Simulation summary

Within DFT (r2SCAN), AgZr2Mg2 (I4/mmm) is found to have an energy of formation of -0.1 eV per atom.
Within DFT (r2SCAN), AgCu2Pd2Y (Imm2) is found to have an energy of formation of -0.5 eV per atom.
SrHfO3 (R-3) was studied in hybrid DFT (HSE06), where its energy of formation equals -3.4 eV per atom. As measured, SrHfO3 (Pnma) has a formation enthalpy of -1784 kJ/mol (298 K, Kubaschewski's thermochemical tables).
Al2ZnAu7 (I4/mmm) was studied in DFT (r2SCAN), where its energy of formation equals -0.2 eV per atom.